Simulation summary

* Mg2Si (Fm-3m), +2% uniaxial strain along [111]: DFT (PBEsol) v$_{t}$ (polycrystal) 4.774 km/s, Debye temperature from elastic constants 563.8 K [observed: unstrained Mg2Si (Fm-3m): Debye temperature = 578 K (from elastic constants, from measured elastic constants)]
* Sc$_{2}$AlN$_{3}$ (I4/mmm, tetragonal), uniaxially strained by +1.5% along [001]: DFT (PBEsol) v$_{t}$ (polycrystal) 6.230 km/s, Debye temperature from elastic constants 936.5 K
* Sr2SeS (P4/mmm): PET-OMAD-S (machine-learned potential) v$_{t}$ (polycrystal) 2.642 km/s, Debye temperature from elastic constants 286.8 K
* wurtzite AlN: DFT (PBEsol) v$_{t}$ (polycrystal) 6.061 km/s, Debye temperature from elastic constants 915.8 K [observed: transverse speed of sound = 6333 m/s (wurtzite), Debye temperature = 1150 K (298 K)]
* GaBP$_{2}$ (P$\bar{4}$m2, tetragonal), (001) in-plane biaxial strain of -0.5%: DFT (PBEsol) v$_{t}$ (polycrystal) 4.681 km/s, Debye temperature from elastic constants 620.3 K
* YScNi$_{2}$Bi$_{2}$ (P$\bar{4}$m2, tetragonal): PET-OMAD-S (machine-learned potential) v$_{t}$ (polycrystal) 2.461 km/s, Debye temperature from elastic constants 296.1 K
* K$_{4}$Mg$_{4}$SbP$_{3}$ (I4mm, tetragonal): PET-OMAD-S (machine-learned potential) v$_{t}$ (polycrystal) 2.683 km/s, Debye temperature from elastic constants 297.6 K
* Sc$_{3}$AlN$_{4}$ (I4/mmm, tetragonal), (001) in-plane biaxial strain of -0.5%: DFT (PBEsol) v$_{t}$ (polycrystal) 6.262 km/s, Debye temperature from elastic constants 940.9 K
* wurtzite CdTe (P6$_{3}$mc, hexagonal): DFT (PBE) v$_{t}$ (polycrystal) 1.555 km/s, Debye temperature from elastic constants 157.4 K [observed: CdTe (sphalerite, F-43m): Debye temperature = 163 K (0 K); CdTe (zincblende, F-43m): transverse speed of sound = 1.7 km/s (300 K)]
* GeSi$_{7}$ (P$\bar{4}$m2, tetragonal): DFT (PBEsol) v$_{t}$ (polycrystal) 4.696 km/s, Debye temperature from elastic constants 567.0 K
* Y$_{2}$InCu$_{3}$O$_{6}$ (C2/m, monoclinic): DFT (PBEsol) v$_{t}$ (polycrystal) 2.445 km/s, Debye temperature from elastic constants 335.9 K
* AgAlS$_{2}$ (P3m1, trigonal), uniaxially strained by +1.5% along [0001]: DFT (PBEsol) v$_{t}$ (polycrystal) 2.842 km/s, Debye temperature from elastic constants 361.1 K
* ZrScCo$_{4}$Si$_{4}$ (Cmmm, orthorhombic): PET-OMAD-S (machine-learned potential) v$_{t}$ (polycrystal) 4.054 km/s, Debye temperature from elastic constants 567.7 K
* Ba$_{2}$NH (R$\bar{3}$m, rhombohedral), (0001) in-plane biaxial strain of -1%: DFT (PBEsol) v$_{t}$ (polycrystal) 2.031 km/s, Debye temperature from elastic constants 236.7 K
* LiScAl$_{6}$ (Fm$\bar{3}$m, cubic): PET-OMAD-S (machine-learned potential) v$_{t}$ (polycrystal) 4.450 km/s, Debye temperature from elastic constants 573.9 K
* Na3Sc2InS6 (C2/m): PET-OMAD-S (machine-learned potential) v$_{t}$ (polycrystal) 3.133 km/s, Debye temperature from elastic constants 380.7 K
* Al$_{3}$P$_{2}$As (I$\bar{4}$m2, tetragonal): DFT (PBEsol) v$_{t}$ (polycrystal) 3.922 km/s, Debye temperature from elastic constants 469.3 K
* CuAg$_{3}$Br$_{4}$ (Pm$\bar{3}$m, cubic): DFT (PBEsol) v$_{t}$ (polycrystal) 1.296 km/s, Debye temperature from elastic constants 156.3 K
* KAg$_{3}$Br$_{4}$ (Pm$\bar{3}$m, cubic): DFT (PBEsol) v$_{t}$ (polycrystal) 1.382 km/s, Debye temperature from elastic constants 158.4 K
* SiO$_{2}$ (I4$_{1}$/amd, tetragonal): DFT (PBEsol) v$_{t}$ (polycrystal) 6.392 km/s, Debye temperature from elastic constants 1029 K [observed: SiO2 (amorphous): Debye temperature = 494 K (from elastic constants, calculated from average sound velocity); SiO2 (α-quartz, P3121): transverse speed of sound = 3.94 km/s]
* Mg$_{3}$PbS$_{4}$ (Pm$\bar{3}$m, cubic): PET-OMAD-S (machine-learned potential) v$_{t}$ (polycrystal) 3.103 km/s, Debye temperature from elastic constants 378.0 K
* GaAlBP$_{3}$ (P3m1, trigonal): DFT (PBEsol) v$_{t}$ (polycrystal) 4.331 km/s, Debye temperature from elastic constants 553.3 K
* BaPbW$_{2}$O$_{8}$ (I$\bar{4}$, tetragonal): PET-OMAD-S (machine-learned potential) v$_{t}$ (polycrystal) 1.728 km/s, Debye temperature from elastic constants 231.0 K
* NiCu2Al (P2/m): DFT (PBE) v$_{t}$ (polycrystal) 2.586 km/s, Debye temperature from elastic constants 375.9 K